{"formula": "delafossite CuRhO2", "sg": "R-3m", "case": "neutral Cu_Rh, pure-element reservoirs, 28-atom supercell", "xc": "GGA-PBE", "ΔEf [eV]": 0.31}
{"formula": "Cd4SSe2Te", "sg": "P3m1", "case": "Hg substituting for Cd (next to 1 S and 3 Se), 1 in 16", "xc": "PBE+D3(BJ)", "theoretical energy separation between the highest filled and lowest empty states [eV]": 0.000}
{"formula": "Mg2SnGeO6", "sg": "R3", "xc": "MACE-MPA-0 (machine-learned potential)", "formation enthalpy [eV per atom]": -2.21}
{"formula": "InGaSeTe", "sg": "R3m", "case": "neutral V_In, 28-atom supercell, +1% in-plane biaxial strain, (0001)-oriented in the ordered crystal's frame, pure-element reservoirs", "xc": "DFT-LDA", "remark": "doubtful: it includes the strain energy of another functional's geometry", "ΔEf [eV]": 2.49}
{"formula": "rock-salt ZrN(001) surface", "sg": "Fm-3m", "case": "18.2 Å thick film", "xc": "GGA-PBEsol", "work function Φ [eV]": 2.33, "experiment": "ZrN (Fm-3m): work function = 3.9 eV"}
{"formula": "tetragonal WSi2", "sg": "I4/mmm", "case": "(110) surface, 13.6 Å film", "xc": "GGA-PBEsol", "near-Fermi-level density of states (DOS, window half-width ≈ 0.2 eV) [states/eV per atom]": 0.442}
{"formula": "GaB4P5", "sg": "Cm", "case": "Si substituting for P (site 3 of 5), 1 in 15", "xc": "MS2", "theoretical widest band gap in the vicinity of the Fermi level [eV]": 0.625, "theoretical energy separation between the highest filled and lowest empty states [eV]": 0.000}
{"formula": "Ga4TeSeS2", "sg": "P3m1", "case": "Al_Ga (site 4 of 4), 1 of 16 replaced", "xc": "PBE+D3(BJ)", "a-axis lattice constant [Å]": 3.774, "unit-cell parameter c [Å]": 15.94, "average of the 4 shortest interatomic distances from the doping site [Å]": 2.379, "per-atom volume change ΔV/V0 [%]": -0.108}
{"formula": "Hf5Ga3", "sg": "P63/mcm", "xc": "GGA-PBEsol", "remark": "doubtful: the average over energy may be far from the value at the Fermi level itself, and can even change the other way", "near-Fermi-level density of states (DOS, window half-width ≈ 0.4 eV) [states/eV per atom]": 0.718}
{"formula": "MgGeP2", "sg": "I-42d", "xc": "GGA-PBE", "mean atomic volume [A^3/atom]": 22.5}
{"formula": "In3GaSbP3", "sg": "R3m", "xc": "MACE-MPA-0 (machine-learned potential)", "bulk modulus [GPa]": 60}
{"formula": "rock-salt KF(001) surface", "case": "10.6 Å thick film", "xc": "WC", "electron affinity (EA) [eV]": 0.69}
{"formula": "ZrTiN2", "sg": "Cmmm", "case": "neutral V_Zr (site 1 of 2), pure-element reservoirs, 32-atom supercell", "xc": "r2SCAN meta-GGA", "remark": "doubtful", "ΔEf [eV]": 2.70}
{"formula": "BiSbTe3", "sg": "P21/m", "xc": "PBE+D3(BJ)", "mean atomic volume [A^3/atom]": 32.5}
{"formula": "Cd4SSe3", "sg": "Cm", "xc": "HSE06 hybrid DFT", "theoretical VBM–CBM gap [eV]": 1.71}
{"formula": "CaMnO3", "sg": "Pnma", "xc": "PBEsol+U", "remark": "not the ground state", "maximum local spin moment [μB]": 2.782, "experiment": "ordered moment = 2.75 μB (orthorhombic perovskite, for Mn)"}
{"formula": "FeB-type TiSi(001) surface", "sg": "Pnma", "case": "9.9 Å thick film", "xc": "MACE-MPA-0 (machine-learned potential)", "specific surface energy [J m-2]": 2.36}
{"formula": "zinc-blende GaP", "sg": "F-43m", "xc": "PBE+D3(BJ)", "bulk modulus [GPa]": 86, "experiment": "bulk modulus = 88.7 GPa"}
{"formula": "VSnS2Se2", "sg": "C2/m", "case": "sheet, number of layers: 1", "xc": "vdW-DF2", "work function Φ [eV]": 5.92}
{"formula": "Ta2AsP(11-20) surface", "sg": "P-6m2", "case": "6.6 Å thick film", "xc": "PET-OMat-S (machine-learned potential)", "specific surface energy [J m-2]": 2.05}
{"formula": "Cu2ClBr(010) surface", "sg": "Pmc21", "case": "6.6 Å thick film", "xc": "GGA-PBEsol", "specific surface energy [J m-2]": 0.02}
{"formula": "OsRuAl4(100) surface", "sg": "C2/m", "case": "12.5 Å thick film", "xc": "GGA-PBE", "specific surface energy [J m-2]": 1.84}
{"formula": "Li4RhH4", "sg": "I4/m", "xc": "r2SCAN meta-GGA", "near-Fermi-level density of states (DOS, window half-width ≈ 0.2 eV) [states/eV per atom]": 0.125}
{"formula": "TiMoN2", "sg": "P-6", "case": "Bi substituting for Mo (site 1 of 3), 1 in 9", "xc": "SCAN", "remark": "doubtful: it includes the strain energy of another functional's geometry", "substitution energy [eV]": 5.88}